According to HSE06, Cd4ZnO5 (I4) has a calculated lowest direct band-gap energy E_dir of 2.224 eV. Experimentally, Cd0.8Zn0.2O (alloy, Fm-3m) has an optical gap of 2.52 eV (film, Optical gap). According to TASK, Al3GaYN5 (Imm2, No. 44) (+1.5% biaxial strain in the (100) plane) has a calculated lowest direct band-gap energy E_dir of 3.197 eV. At the HSE06 level, GaTa4SiN2 (P-6m2, No. 187) (remark: doubtful: it includes the strain energy of another functional's geometry) shows a formation enthalpy of -0.6 eV per atom. At the PET-OMAD-S (machine-learned potential) level, SnAgNa2 (F-43m, No. 216) shows a formation enthalpy of -0.1 eV per atom. At the PBEsol level, LiNbO3-type ZnGeO3 (R3c, No. 161) shows a V/N of 10 Å³ per atom. At the SevenNet-0 (machine-learned potential) level, Al5P3O3 (Pmm2) shows a compression modulus of 70 GPa. At the optB88-vdW level, SnCdPb2S4 (R3m, No. 160) shows a formation enthalpy of -0.7 eV per atom. At the r2SCAN level, ScSbSe (P4/nmm, No. 129) shows a lattice constant a of 3.852 Å, a c of 9.849 Å, a volumetric mass density of 5.582 g/cm³, a mean distance to the closest neighbouring atom of 2.801 Å, a shortest Sb–X distance (X in the first shell) of 2.963 Å and a distance from antimony to the furthest atom in its first coordination sphere of 3.043 Å.